Simulation summary

Task: estimate the GGA-PBEsol result for β-CoGa.
Answer: volume 11.4 Å³/atom
Measurements on CoGa (Pm-3m) find a volume of 11.98 Å³/atom (diffraction).

Task: estimate the r2SCAN meta-GGA result for Mg$_2$V$_4$B$_9$ (R$\bar{3}$m, No. 166).
Answer: volume 9.2 Å³/atom

Task: estimate the r2SCAN+D4 result for V$_4$O$_9$ (C2/m, No. 12).
Answer: volume 11.9 Å³/atom
As measured, V4O9 (Pnma) has a volume of 11.76 Å³/atom (diffraction).

Task: estimate the r2SCAN+rVV10 result for Zr$_8$Si$_9$Te$_8$ (P$\bar{4}$m2, No. 115).
Answer: volume 23.4 Å³/atom

Q: What does GGA-PBEsol give for CeNiCu (Pnma, No. 62)?
A: The volume is 16.5 Å³/atom.

Task: estimate the r2SCAN meta-GGA result for SnGe2 (Cmcm).
Answer: volume 26.6 Å³/atom

Task: estimate the r2SCAN meta-GGA result for Lu16Pt7Ge8 (Pm).
Answer: volume 21.9 Å³/atom

Task: estimate the r2SCAN+rVV10 result for Sn$_3$Ta$_2$NbS$_6$ (P6$_3$, No. 173).
Answer: volume 20.5 Å³/atom

Q: What does r2SCAN meta-GGA give for ZnAl$_2$GeAs$_4$ (Cmc2$_1$, No. 36)?
A: The volume is 22.7 Å³/atom.

Q: What does r2SCAN meta-GGA give for BaPbMgTeO6 (F-43m)?
A: The volume is 13.1 Å³/atom.

Q: What does r2SCAN0 give for Sr$_8$Ca$_7$CrO$_{16}$ (P$\bar{1}$, No. 2)?
A: The volume is 15.2 Å³/atom.

Q: What does r2SCAN meta-GGA give for IrTaO$_4$ (P$\bar{4}$2$_1$m, No. 113)?
A: The volume is 11.3 Å³/atom.

Q: What does r2SCAN meta-GGA give for HfGeTe (P4/nmm, No. 129)?
A: The volume is 21.4 Å³/atom.
Experiment gives it a volume of 21.22 Å³/atom (diffraction).

Task: estimate the HSE06 hybrid DFT result for phenacite-type Ge$_3$N$_4$.
Answer: volume 12.3 Å³/atom

Q: What does r2SCAN meta-GGA give for W4SeS7 (P63mc)?
A: The volume is 19.5 Å³/atom.

Q: What does r2SCAN meta-GGA give for Ti3WC4 (P63mc)?
A: The volume is 10.1 Å³/atom.